When CrKNa₂F₆ in Fm3̄m, No. 225 is calculated with DFT (PBE), the maximum atom-resolved spin moment is 3.036 Bohr magnetons. We ran PBE+U on Fe₃TlO₆ in P2/c, No. 13 and found that its maximum atom-resolved spin moment is 4.270 Bohr magnetons. When FeBi₂YO₆ in R3, No. 146 (lattice parameters set to LaBi₂FeO₆ values) is calculated with rSCAN, the maximum atom-resolved spin moment is 4.086 Bohr magnetons. We ran PBE+U on LiFe2OF5 in Pc and found that its maximum atom-resolved spin moment is 4.320 Bohr magnetons. When Cr₄AlCuS₈ in F4̄3m, No. 216 is calculated with DFT (PBEsol), the maximum atom-resolved spin moment is 2.678 Bohr magnetons. When it is measured, the ordered moment is 2.2 μB (for Cr, 2 K, powder neutron diffraction). When AlNi₂O₄ in I4₁/amd, No. 141 is calculated with HSEsol (remark: not the ground state), the maximum atom-resolved spin moment is 1.454 Bohr magnetons. When HfTi2VO8 in Pmmm (+3.6% shear strain between [010] and [001]) is calculated with hybrid DFT (HSE06), the maximum atom-resolved spin moment is 0.863 Bohr magnetons. When CrMn₅O₈ in P1, No. 1 is calculated with PBE+U, the maximum atom-resolved spin moment is 4.560 Bohr magnetons. When Sr₃B₂V₃O₁₂ in P6̄2m, No. 189 is calculated with DFT (r2SCAN), the maximum atom-resolved spin moment is 1.100 Bohr magnetons. We ran DFT (PBE) on ilmenite-type MnNiO3 in R-3 (+4.5% uniaxial strain along [1-100]) (remark: not the ground state) and found that its maximum atom-resolved spin moment is 2.931 Bohr magnetons, its strain energy per atom is 13.45 meV per atom and its longitudinal stress in uniaxial tension (+) or compression (−) is 10.07 GPa. Measurements on unstrained MnNiO3 (R-3) find an ordered moment of 2.2 μB (for Mn, neutron diffraction). We ran DFT (r2SCAN) on Ni₂AgNaO₃ in P2₁2₁2₁, No. 19 and found that its maximum atom-resolved spin moment is 1.580 Bohr magnetons. When antiperovskite MgCo3C in Pm-3m is calculated with SCAN, the maximum atom-resolved spin moment is 1.320 Bohr magnetons. We ran hybrid DFT (HSE06) on a sheet of MnPTe3 (+3% biaxial strain in its plane) and found that its maximum atom-resolved spin moment is 1.327 Bohr magnetons. When Ag₃Gd₂CsSe₅ in Cmcm, No. 63 is calculated with PBE+U, the maximum atom-resolved spin moment is 6.870 Bohr magnetons. We ran DFT (r2SCAN) on V7SbO12 in C2/m and found that its maximum atom-resolved spin moment is 2.050 Bohr magnetons. When a nanosheet of Mn₂AsPS₆ (+1.5% in-plane biaxial strain) is calculated with DFT (r2SCAN), the maximum atom-resolved spin moment is 4.047 Bohr magnetons, the strain energy per atom is 3.996 meV per atom and the mean normal membrane stress (tension positive) is 1.264 N/m.